DFT-PBEsol run on tetragonal Pu₃Ge (#99) finished: C33 = 89.66 GPa, C44 = 64.43 GPa, largest local magnetic moment (spin contribution) = 4.612 Bohr magnetons, Poisson's ratio (Voigt–Reuss–Hill average) = 0.247, aggregate compressional wave velocity VP = 2.750 km/s, aggregate shear-wave velocity VS = 1.595 km/s
BEEF-vdW run on cubic In₄SnS₄ (#205) finished: formation energy from the elements = -0.54 eV atom⁻¹
HSE12s run on Sr2CaRuO6 (I4/m), -0.8% biaxial strain in the (001) plane finished: average volume per atom = 13.1 A^3/atom
rev-vdW-DF2 run on Te2O2SeS (Pm), -1% biaxial strain in the (001) plane (remark: doubtful: it relaxed to a cell whose proportions differ from the given one's by over 8%) finished: calculated bandgap = 1.18 eV
DFT-PBEsol run on tetragonal Pt₃In (#139), +0.8% axial strain in the [110] direction finished: average DOS within approximately ±0.2 eV of the Fermi level = 0.886 states/eV per atom, Fermi velocity averaged over the Fermi surface = 3.342 10⁵ m/s, ΔE vs. the undeformed cell = 0.462 meV per atom, tension-positive uniaxial stress = 1.118 GPa
OFR2 run on orthorhombic KTlCdSnTe₄ (#23) finished: formation energy from the elements = -0.53 eV atom⁻¹
DFT-PBEsol run on trigonal Ge₂Si₅C (#156), 12 GPa finished: average volume per atom = 16.2 A^3/atom
r2SCAN+D3(BJ) run on triclinic C₄H₁₂F₄O₂Te₂Sn₂ (#2) finished: formation energy from the elements = -0.75 eV atom⁻¹
DFT-r2SCAN run on orthorhombic Hf₃AlN (#63) finished: a = 3.309 Å, length of lattice vector b = 11.34 Å, lattice parameter c = 8.855 Å, ρ = 11.52 g/cc, average distance from each atom to its closest neighbor = 2.364 Å; vs observed: Hf3AlN (phase not stated): density = 11.2 g/cm³ (ceramic)
vdW-DF3-opt1 run on trigonal NiSe₂ (nickel diselenide) (#164) finished: average volume per atom = 17.5 A^3/atom; vs observed: NiSe2 (Pa-3): volume = 17.65 Å³/atom (diffraction)
DFT (LDA) run on Hg3SeTe2 (I-4m2), +2.4% shear strain between [100] and [001] finished: ΔE vs. the undeformed cell = 1.163 meV per atom, shear stress σs = 0.493 GPa
DFT (LDA) run on orthorhombic Co₂PtPd (#47) finished: magnetization M = 1.08 μ_B/atom
HSE06+D3 run on orthorhombic Br (elemental bromine) (#64), 4 GPa finished: longest Br–neighbour distance in the first coordination sphere = 2.309 Å, volume strain εV = -24.53 %
DFT-r2SCAN run on tetragonal Ta₅CoSi₂ (#115) finished: formation energy from the elements = -0.24 eV atom⁻¹
MEAM (force field) run on orthorhombic Si₁₃C (#44), 5 GPa finished: average volume per atom = 17.8 A^3/atom
OFR2 run on tetragonal MnCu₄Hg₅ (#123), (001) plane strained biaxially by -1.2% finished: magnetization M = 0.40 μ_B/atom